Computed values

| compound | space group | system | method | remark | result | experimental value |
|---|---|---|---|---|---|---|
| Mg2Mn2SSeTe2 | P4mm | - | rev-vdW-DF2 | not the ground state | volume 22.0 A^3/atom | - |
| In4P3As | Cm | - | PBEsol+D3 | doubtful: the gap is so narrow that the bands may be inverted | conduction-band effective mass 0.03 mₑ | - |
| cadmium tin oxide (CdSnO2) | P21/m | - | rev-vdW-DF2 | - | formation enthalpy -1.22 eV per atom | - |
| Na3AsS3 | R3c | - | DFT-LDA | - | hole effective mass (harmonic mean over directions) 1.316 mₑ | - |
| hafnium zirconium titanium sulfide (Hf2ZrTiS8) | P2/m | - | DFT (PBE) | doubtful: it includes the strain energy of another functional's geometry | formation enthalpy -1.56 eV per atom | - |
| Eu3Sb5O12 | I-43m | - | DFT (PBEsol) | - | volume 15.9 A^3/atom | volume = 16.80 Å³/atom (diffraction) |
| zirconium titanium platinum silicide (Zr2TiPtSi4) | Pm | - | r2SCAN meta-GGA | - | unit cell dimension a 5.037 angstrom; unit-cell parameter b 3.717 angstrom; lattice parameter c 7.180 angstrom; crystallographic density D_x 6.644 g cm⁻³; mean NN distance 2.493 angstrom; ∠(a, c) of the conventional cell 91.09 ° | - |
| indium gallium aluminum phosphide (InGaAlP3) | P3m1 | - | PET-OMat-S (machine-learned potential) | - | compression modulus 71 GPa | - |
| Pb5S3Te2 | R-3m | +0.8% (0001) biaxial strain | DFT (PBE) | - | E(ε) − E(0) 0.841 meV/atom; mean in-plane normal stress in the tension-positive convention 0.561 GPa | - |
| Cd2SeTe | R3m | +3% (0001) biaxial strain | vdW-DF2 | - | E(ε) − E(0) 10.79 meV/atom; mean in-plane normal stress in the tension-positive convention 1.545 GPa | - |
| half-Heusler VRuSb | - | - | LDA+SOC | - | volume 17.4 A^3/atom | - |
| defect chalcopyrite HgGa2S4 | - | - | CHGNet 0.3.0 (machine-learned potential) | - | volume 23.9 A^3/atom | volume = 22.21 Å³/atom (diffraction) |
| hafnium platinum selenide (HfPtSe4) | P2/m | - | DFT-LDA | - | volume 21.7 A^3/atom | - |
| In2PAs | P-4m2 | +0.75% biaxial strain in the (001) plane | DFT (PBEsol) | doubtful: the gap is so narrow that the bands may be crossed or inverted | calculated minimum direct energy gap 0.031 eV | - |
| ZrGe2O6 | C222 | - | rigid-ion Morse (force field) | - | volume 20.2 A^3/atom | - |
| CdI2-type SnSe2 | - | - | PBE+D3(BJ) | - | calculated minimum direct energy gap 0.837 eV | smallest direct gap = 1.62 eV (CdI2 type, single crystal, 300 K, forbidden direct transitions, optical absorption edge) |
| rubidium yttrium cadmium nitride (RbYCdN2) | P222 | +2.4% biaxial strain parallel to (100), zero out-of-plane strain | DFT (PBEsol) | doubtful: the gap is so narrow that the bands may be inverted | hole effective mass (harmonic mean over directions) 2.790 mₑ | - |
| CrSBr | - | 2D sheet, uniaxial strain ε_yy = -1.2%, y in-plane and ⊥ shortest lattice vector | r2SCAN meta-GGA | - | in-plane lateral strain 0.138 % | - |
| NbMo3S8 | Pmm2 | +1.5% shear strain between [100] and [001] | GFN1-xTB (tight binding) | doubtful: it relaxed to a cell whose proportions differ from the given one's by over 8% | electronic DOS in a window of about ±0.4 eV centered on the Fermi energy 0.313 states/eV per atom; E(ε) − E(0) 0.616 meV/atom; shear stress 0.762 GPa | - |
| manganese telluride (MnTe) | P63/mmc | at 3 GPa | r2SCAN meta-GGA | - | magnetic moment 2.16 μ_B/atom | - |
| rocksalt AlN | - | - | HSE06 hybrid DFT | - | calculated band gap 5.99 eV | AlN (P63mc): band gap = 6.23 eV (300 K) |
| Al4AsSb3 | I-42m | -1.2% (001) biaxial strain | PET-OMAD-S (machine-learned potential) | - | E(ε) − E(0) 2.056 meV/atom; mean in-plane normal stress in the tension-positive convention -1.011 GPa | - |
| SnGe6Pb | P3m1 | +1.5% (0001) biaxial strain | DFT-LDA | - | volume 26.1 A^3/atom | - |
| Pd2Si | P-62m | -2% biaxial strain in the (0001) plane | DFT (PBEsol) | - | electronic DOS in a window of about ±0.2 eV centered on the Fermi energy 0.211 states/eV per atom | - |